{"formula": "LiHfRhSi", "sg": "F-43m, cubic", "xc": "PET-OMAD-S (machine-learned potential)", "mean atomic volume [A^3/atom]": 14.3}
{"formula": "Pt3Cd", "sg": "Pm-3m", "xc": "r2SCAN+SOC", "DOS near EF (about ±0.2 eV) [states/eV per atom]": 0.876, "average electron speed at the Fermi level [10⁵ m/s]": 3.929}
{"formula": "ordered GaAs0.5Sb0.5", "sg": "Cm, monoclinic", "case": "uniaxial ε_[100] = +3%, ε⊥ = 0", "xc": "PBEsol", "total energy per atom referenced to zero strain [meV/atom]": 8.119, "σ_uniaxial (tensile > 0) [GPa]": 3.332}
{"formula": "wurtzite InP", "sg": "P63mc, hexagonal", "case": "ε_biax = -4.5% in the (10-10) plane", "experiment": "InP (P63mc): band gap 1.42 eV (nanostructure, 300 K, photoluminescence)", "xc": "GW (G₀W₀@r2SCAN)", "computed direct gap Eg,dir [eV]": 1.356}
{"formula": "Al5N2As2Sb", "sg": "R3m, rhombohedral", "xc": "HSE06", "mean atomic volume [A^3/atom]": 18.3}
{"formula": "tetradymite (Bi2Te2S)", "sg": "R-3m, rhombohedral", "case": "+2.25% [1-100]/[0001] shear strain", "experiment": "unstrained Bi2Te2S (R-3m): band gap 0.22 eV (polycrystal, from the Seebeck coefficient against temperature)", "xc": "HSE06", "computed band gap [eV]": 0.74}
{"formula": "ordered Tl2S0.5Se0.5", "sg": "C2/m, monoclinic", "xc": "rVV10", "mean atomic volume [A^3/atom]": 32.3}
{"formula": "ThCr2Si2-type ScCo2Si2", "xc": "vdW-DF2", "ΔHf [eV atom⁻¹]": -0.58}
{"formula": "FePdCu2", "sg": "P4mm, tetragonal", "case": "uniaxial ε_[100] = +2%, ε⊥ = 0", "xc": "r²SCAN", "remark": "without LO-TO splitting", "highest optical phonon frequency at Γ [cm^-1]": 244}
{"formula": "MgYRhCu", "sg": "F-43m", "xc": "PET-OMat-S (machine-learned potential)", "bulk modulus [GPa]": 88}
{"formula": "Mn2FeIn", "sg": "P4/mmm, tetragonal", "xc": "WC", "computed band gap [eV]": 0.00}
{"formula": "ordered Mg0.5Zn0.5O", "sg": "R3m, rhombohedral", "case": "ε_biax = +2% in the (0001) plane", "xc": "rigid-ion Morse (force field)", "total energy per atom referenced to zero strain [meV/atom]": 6.745, "direction-averaged in-plane stress σip (positive for tension) [GPa]": 4.467}
{"formula": "CaCu2", "sg": "Imma", "xc": "HSE06", "mean atomic volume [A^3/atom]": 19.2}
{"formula": "ZnGa2STe2Se", "sg": "P1, triclinic", "xc": "r²SCAN", "ε∞ (isotropic average)": 7.577, "long-wavelength index of refraction (isotropic average)": 2.753}
{"formula": "PbMnF6", "sg": "R-3m", "xc": "HSE06", "ΔHf [eV atom⁻¹]": -2.46}
{"formula": "MgHfZnGa", "sg": "Pmmm, orthorhombic", "case": "ε_biax = +1.5% in the (010) plane", "xc": "r²SCAN", "min. optical phonon freq. at Γ (imag. as negative) [cm^-1]": 116.0}